Calculated properties

At the r²SCAN level, WMo5N6 (space group C2/m) (remark: doubtful: it includes the strain energy of another functional's geometry) shows a formation energy from the elements of -0.45 eV per atom.
According to PET-OMAD-S (machine-learned potential), Hg2Zn2SeTe3 (space group #160) has a mean atomic volume of 29.8 Å³/atom.
According to GGA-PBE, PbTiO2Te (space group Pmm2) has a N(E) within ~0.2 eV of EF of 0.107 states/eV per atom.
According to PBE+U, BaVF5 (space group #51) has a net magnetization of 0.29 μB per atom.
According to GGA-PBE, WGeSi (space group #6) ((001) in-plane biaxial strain of +2%) has a N(E) within ~0.4 eV of EF of 0.229 states/eV per atom, an E_strain of 16.14 meV per atom and an avg. in-plane stress (+ = tension) of 8.621 GPa.
At the SevenNet-0 (machine-learned potential) level, FeOsBi2I2 (space group #10) (+3% (100) biaxial strain, out-of-plane dimension fixed) shows an E_strain of 9.716 meV per atom and an avg. in-plane stress (+ = tension) of 1.747 GPa.
At the MACE-MPA-0 (machine-learned potential) level, titanium monosilicide (space group #225) shows a bulk elastic modulus of 114 GPa.
According to DFT-LDA, CaPd2P2 (space group #139) (remark: doubtful: it includes the strain energy of another functional's geometry) has a formation energy from the elements of -0.92 eV per atom.
Measurements on BaMoP2O8 (C2/m) find an ordered moment of 1.42 μB (monoclinic yavapaiite-type, for Mo, 1.5 K, neutron powder diffraction). According to DFT-LDA, yavapaiite-type BaMoP2O8 (remark: doubtful: differences from other cells or methods may come from unequal k-meshes, smearings or other settings) has a highest spin moment of any atom of 1.009 Bohr magnetons.
At the r²SCAN level, Pt3CoGeSi3 (space group #6) ((001) in-plane biaxial strain of -1.5%) shows a length of lattice vector a of 5.381 Å, a cell length b of 3.488 Å, a unit-cell edge length c of 6.073 Å, a volumetric mass density of 11.67 g cm⁻³, an average nearest-neighbor distance ⟨dNN⟩ of 2.359 Å and a min. Si–1NN distance of 2.308 Å.
Experimentally, unstrained HfO2 (phase not stated) has a band gap of 5.8 eV. At the GGA-PBEsol level, HfO2 (space group P42/nmc) (+1% biaxial strain in the (001) plane) shows a theoretical bandgap energy of 4.41 eV.
At the GLLB-SC level, CdHgBr4 (space group #12) shows a hole effective mass (harmonic mean over directions) of 1.081 mₑ.
At the GGA-PBEsol level, LiLaCdAs2 (space group Pmmm) (on the lattice of LiLaCdP2) (remark: without LO-TO splitting) shows a highest phonon wavenumber at q = 0 (without LO–TO splitting) of 441 cm^-1.
According to HSEsol, a sheet of PbI2 has an EA of 3.94 eV.
According to PBE0@PBE, Ga2AlP3 (space group #8) has a theoretical bandgap energy of 2.84 eV.
According to MACE-MPA-0 (machine-learned potential), V2O2Se (space group #139) has a mean atomic volume of 13.3 Å³/atom.